ordered TiSeS0.5Te0.5 (P3m1)
functional: PBE+D3(BJ)
computed bandgap: 0.0 eV

V2ZrCo2 (I4/mmm)
functional: PBE
computed bandgap: 0.0 eV

antifluorite Be2Si
functional: PW91
computed bandgap: 0.0 eV

PbGe7 (P3m1)
functional: vdW-DF2
computed bandgap: 0.0 eV

NbAs2 (I4/mmm)
functional: LDA (VWN)+SOC
computed bandgap: 0.0 eV
experiment: NbAs2 (C2/m): band gap 0 eV (a metal, no gap)

ordered MgGe0.5Si0.5N2 (Pc), [100] axis strained uniaxially by +2.25%
functional: revPBE+D3(BJ)
computed bandgap: 3.7 eV

HCdOCl (P63mc)
functional: GW (G0W0@PBE)
computed bandgap: 4.3 eV

GeSi2O6 (C2), (001)-plane biaxial strain: +3%, cell clamped out of plane
functional: r2SCAN
computed bandgap: 5.1 eV

ordered Si3.5Ge0.5C3 (Cm), under 8 GPa
functional: AM05
computed bandgap: 0.0 eV

PdCrOSe (Pm), [001] axis strained uniaxially by +0.8%
functional: WC
computed bandgap: 0.0 eV

B2NP (Imm2)
functional: HSE06
computed bandgap: 0.4 eV

AgSrAs (P6_3/mmc)
functional: HSEsol
computed bandgap: 0.3 eV